compound, space group, functional, result, measured
Ag16B15NO32, #1, r2SCANh, computed least direct gap 1.77 eV; computed band gap with spin-orbit coupling 1.74 eV; density 4.36 g/cm³; energy above competing phases 97 meV/atom, -
ClGaTe, #58, hybrid DFT (HSE06), computed least direct gap 3.16 eV; computed band gap with spin-orbit coupling 2.85 eV, -
ZnMoTeO6, P21212, hybrid DFT (HSE06), computed least direct gap 4.33 eV, -
barium nickel oxide BaNi4O8, #166, hybrid DFT (HSE06), computed least direct gap 1.68 eV; density 4.73 g/cm³; energy above competing phases 105 meV/atom, -
magnesium zinc oxide MgZn2O3, #71, hybrid DFT (HSE06), computed least direct gap 4.31 eV, "MgZn2O3 (alloy, P63mc): band gap 3.99 eV (film, optical transmission)"
calcium beryllium oxide Ca12Be17O29, #216, hybrid DFT (HSE06), computed least direct gap 5.06 eV, -
Mg3Ti2O7, P-1, hybrid DFT (HSE06), computed least direct gap 4.94 eV, -
radium zinc oxide RaZn3O4, #13, hybrid DFT (HSE06), computed least direct gap 3.15 eV; computed band gap with spin-orbit coupling 3.03 eV, -
As3O6Sb, #212, hybrid DFT (HSE06), computed least direct gap 4.95 eV, -
I8Mg2Sb4Si, #156, hybrid DFT (HSE06), computed least direct gap 1.35 eV, -
ordered Mg0.25Hg0.75S, #215, hybrid DFT (HSE06), computed least direct gap 1.37 eV, -
cesium scandium telluride CsSc3Te5, #12, DFT (r2SCAN), computed least direct gap 0.81 eV, -
titanium nitride Ti3N4, #12, DFT (r2SCAN), computed least direct gap 0.68 eV, -
aluminum tin telluride Al2SnTe, #122, HSEsol, computed least direct gap 1.65 eV; computed band gap with spin-orbit coupling 1.38 eV; density 4.21 g/cm³; energy above competing phases 72 meV/atom, -
weberite-type Ag2O7Te2, -, hybrid DFT (HSE06), computed least direct gap 0.70 eV; computed band gap with spin-orbit coupling 0.65 eV, -
WMoO6, Pnma, hybrid DFT (HSE06), computed least direct gap 3.60 eV; density 5.48 g/cm³; energy above competing phases 28 meV/atom, -
cesium tin tungsten nitride Cs2Sn2WN4, #148, hybrid DFT (HSE06), computed least direct gap 2.43 eV, -
GeSrTe2, #166, hybrid DFT (HSE06), computed least direct gap 2.17 eV; computed band gap with spin-orbit coupling 1.92 eV, -
orthorhombic FeLuO3, #62, hybrid DFT (HSE06), computed least direct gap 3.68 eV; computed band gap with spin-orbit coupling 3.68 eV, "optical gap 2.06 eV (taking the gap as direct, at an unstated temperature, from a Tauc plot of absorbance, on a powder), optical gap 2.06 eV (orthorhombic perovskite, powder, UV-visible absorbance)"
wurtzite HgS, P63mc, hybrid DFT (HSE06), computed least direct gap 0.46 eV; computed band gap with spin-orbit coupling 0.43 eV, HgS (P3121): band gap 2.0 eV (red form); HgS (P3221): band gap 2.0 eV
ordered NaBa1.5Sr1.5CaB3N6, #2, hybrid DFT (HSE06), computed least direct gap 3.28 eV; computed band gap with spin-orbit coupling 3.26 eV; density 3.96 g/cm³; energy above competing phases -2 meV/atom, -
MgHgIn4Se8, R3m, hybrid DFT (HSE06), computed least direct gap 0.74 eV; computed band gap with spin-orbit coupling 0.47 eV, -
Ag3InF6, R-3, hybrid DFT (HSE06), computed least direct gap 2.73 eV, -
MoO7Po2, #31, hybrid DFT (HSE06), computed least direct gap 4.48 eV; computed band gap with spin-orbit coupling 3.77 eV, -